DFT results

- MoSBr (space group F-43m, cubic): r²SCAN+rVV10 volume 21 Å³/atom
- Hf2NaS4 (space group P2/m, monoclinic): r²SCAN+rVV10, from the Fermi surface mean plasma frequency 3.26 eV
- Cu2Ca3NaO6 (space group Cm, monoclinic), wavelength: 633, thickness: 10: GGA-PBEsol least plasma energy over polarisations 0.18 eV, width of the clear window above the lowest plasmon 0.00 eV, reflectance at 633 nm 26 %, plasmonic quality −ε1/ε2 at 633 nm 0.00, lightness L* 53, redness a* 3
- magnesium dichloride (MgCl2) (space group P-31m, trigonal): time-dependent LDA main peak of electron energy loss by TDDFT 20.1 eV
- Pd6Be (space group I222): r²SCAN volume 14 Å³/atom
- cubic perovskite HgRbF3: HSE06, on the structure from r²SCAN electronic permittivity in HSE06 2.52
- CsAuSe3 (space group C2/c): HSE06 computed band gap 1.8 eV
- Ac4Ir3 (space group I-43d): PBEsol, Reuss's bound at 300 K Reuss bulk modulus at 300 K by PBEsol 69.6 GPa
- NiGeS (space group Pca21): HSE06 computed least direct gap 0.57 eV
- CdBaRb2Sb2 (space group Pmc21, orthorhombic), temperature: 300: Boltzmann equation in PET-MAD, on a structure that the potential relaxed and DFT didn't mean lattice thermal conductivity at 300 K by the Boltzmann equation in a learned potential 0.46 W/(m K), lattice thermal conductivity in its best direction at 300 K by the Boltzmann equation in a learned potential 0.61 W/(m K), lattice thermal conductivity in its worst direction at 300 K by the Boltzmann equation in a learned potential 0.35 W/(m K), ratio of the best direction's lattice thermal conductivity to the worst's at 300 K by the Boltzmann equation in a learned potential 1.74, mean lattice thermal conductivity with one isotope of each element at 300 K by the Boltzmann equation in a learned potential 0.46 W/(m K), mean width of the phonons, as a share of their frequency, at 300 K by the Boltzmann equation in a learned potential 5.1 %
- AlSrSi (space group P-6m2, hexagonal): r²SCAN share of sunlight that a flat surface absorbs 58 %, plasmonic quality −ε1/ε2 at 555 nm 0.00, reflectance at 555 nm 38 %, transmittance of daylight through a film 10 nm thick 42 %, contrast of the reflectance between polarisations at 555 nm 1 points, ratio of the second-greatest to the greatest of the three principal plasma energies 1
- lanthanum hexaboride (LaB6) (space group Pm-3m, cubic), temperature: 1600: PET-MAD mean linear thermal expansion from 300 K to 1600 K in dynamics under a universal potential 7.1 10⁻⁶/K, largest less least expansion among the cell's axes, from 300 K to 1600 K, in dynamics under a universal potential 0.0 10⁻⁶/K
- RbAlF4 (space group P4/mbm): r²SCAN electronic permittivity 2.02, lowest optical vibration at Γ 48 cm⁻¹, highest vibration at Γ, with the longitudinal shift 778 cm⁻¹
- PrPd5Al2 (space group I4/mmm): r²SCAN resistivity at 300 K of a square wire 8 nm wide in r2SCAN 23.7 μΩ cm
- In3SeS2 (space group Cm, monoclinic): r²SCAN+rVV10 hole mass in the heaviest direction 2.00 mₑ, holes' distance to the next band at their edge 1.33 eV, electrons' least distance to the next band, among the states near their edge 0.90 eV, holes' least distance to the next band, among the states near their edge 1.18 eV, distance from the electrons' edge to the other spin's 0.00 eV, distance from the holes' edge to the other spin's 0.00 eV
- Sn2Cs2O3 (space group I4/mmm, tetragonal): r²SCAN+rVV10 net magnetic moment 0.0 μB/atom
- mercuric thiocyanate (Hg(SCN)2) (space group C2/m, monoclinic): r²SCAN density 3.65 g/cm³, energy above competing phases 358 meV/atom, cohesive energy 4.17 eV/atom; vs experiment: density = 3.71 g/cm³ (monoclinic, 298 K)
- trititanium pentaoxide (Ti3O5) (space group C2/m, monoclinic): r²SCAN+rVV10 net magnetic moment 0.1 μB/atom
- lithium calcium orthosilicate (Li2CaSiO4) (space group I-42m, tetragonal): DD-r²SCANH excess of the least direct gap over the band gap by DD-r2SCANH 0.50 eV
- Ag3LiTe4 (space group Pnma, orthorhombic): r²SCAN+rVV10 computed Kane energy of the transition across the least direct gap 0.87 eV
- hafnium disulphide (HfS2) (space group P42/mnm, tetragonal): r²SCAN+rVV10 (remark: without LO-TO splitting) highest zone-center phonon frequency 426 cm-1; vs experiment: HfS2 (1T, P-3m1): highest zone-centre phonon = 340.2 cm⁻¹ (300 K, Raman scattering)
- YCs3F6 (space group I4/mmm, tetragonal): r²SCAN+rVV10 net magnetic moment 0.0 μB/atom
- NaNb2PTe2 (space group P-3m1): GGA-PBE formation energy -0.7 eV/atom
- lanthanum orthoniobate (LaNbO4) (space group P21, monoclinic): at 0 K, r²SCAN largest clamped Pockels coefficient r 14.98 pm/V, clamped n³r in the best direction 169.3 pm/V, largest clamped n³r over the permittivity along the field 3.96 pm/V